Ge2CO2 [I-4m2] / PBE+D3(BJ) / lattice constant a 3.131 Å / lattice parameter c 12.41 Å
ordered HgTe0.75S0.25 [P-43m], chlorine-on-tellurium substitution (ClTe), 1 in 12 / PBE+D3 (remark: doubtful: it includes the strain energy of another functional's geometry) / ΔE_sub -0.48 eV
Li4SrN2 [I41/amd] / SCAN / calculated lowest direct bandgap 1.595 eV
HfTaSe4 [P2/m] / LDA (remark: doubtful: it includes the strain energy of another functional's geometry) / formation enthalpy -1.07 eV per atom
W2MoS4Se2 [Cm], 2D form, 2 layers / r2SCAN+rVV10 (remark: doubtful) / EA 4.57 eV
(001)-oriented rock-salt ScBi surface [Fm-3m], 5.9 Å film / BLYP / work function φ 3.74 eV
ordered MgTe0.25Se0.75 [R3m], bromine-on-selenium substitution (BrSe) (site 1 of 3), under -3% of biaxial strain in the (0001) plane (on the ordered crystal's own axes), 1 in 12 / PBE+D3(BJ) (remark: doubtful: it includes the strain energy of another functional's geometry) / ΔE_sub 1.54 eV
Hf2ZrS6 [C2/m] / PBE+D3(BJ) / formation enthalpy -1.69 eV per atom
ordered GaTe0.25Se0.75 [P3m1] / PBE+D3(BJ) / lattice constant a 3.864 Å / lattice parameter c 16.00 Å
(0001)-oriented Cu3Sn surface [P63/mmc], 10.8 Å film / r2SCAN+D3(BJ) (remark: doubtful: it includes the strain energy of another functional's geometry) / γ_surf 1.54 J m-2
(11-20)-oriented GaAl3AsSb3 surface [R3m], 10.8 Å film / LDA / EA 4.33 eV
LaGaO3 [I4/mcm] / PBEsol / formation enthalpy -2.81 eV per atom
Ga2AlP2As [Imm2], (010) surface, 3.9 Å film / PBEsol / valence band maximum below the vacuum level 5.49 eV
(010)-oriented TaWSi4 surface [Cmmm], 16.0 Å film / PBE / work function φ 4.37 eV
ordered In0.5Ga0.5Se [R3m] / HSE06@PBE / calculated lowest direct bandgap 0.954 eV
(110)-oriented B2 SrCd surface, 8.4 Å film / r²SCAN / nearest-neighbor distance averaged over all atoms 3.429 Å / z_max − z_min of the slab's atomic positions 5.761 Å / minimum atomic pair distance r_min 3.355 Å
(110)-oriented Heusler MnNi2Al surface, 4.0 Å film / PBEsol / electronic density of states near the Fermi level (within about 0.2 eV) 0.678 states/eV per atom / spin polarization near the Fermi level -8.36 % / maximum atom-resolved spin moment 3.538 μ_B
AlAs, film, in (10-10) orientation,, about 14 Å thick, with Sb for the outermost As / HSE06 / valence band maximum below the vacuum level 4.85 eV
Cd6S3TeSe2 [P31m] / r²SCAN (remark: doubtful: it includes the strain energy of another functional's geometry) / formation enthalpy -0.72 eV per atom
cubic ZnIn2S4 [Fd-3m] / revPBE / cell volume per atom 22.6 Å^3/atom [experiment: volume 21.21 Å³/atom (diffraction)]
RbCl [Pm-3m], (110) surface, 16.5 Å film / PBEsol / valence band maximum below the vacuum level 5.50 eV
(001)-oriented ZrTa2Si6 surface [C222], 13.4 Å film / r²SCAN / calculated energy band gap 0.00 eV
ScSbSe2Te [R3m], sheet, 2 layers / PBE+D3(BJ) (remark: doubtful) / EA 3.79 eV
Na3OCl [Pm-3m], selenium-on-chlorine substitution (SeCl), 1 in 8 / PBE0 (remark: doubtful: the k-mesh, or the interpolation on it, may be too coarse) / calculated largest energy gap near the Fermi level 3.018 eV / calculated gap between the highest occupied and lowest unoccupied levels 1.171 eV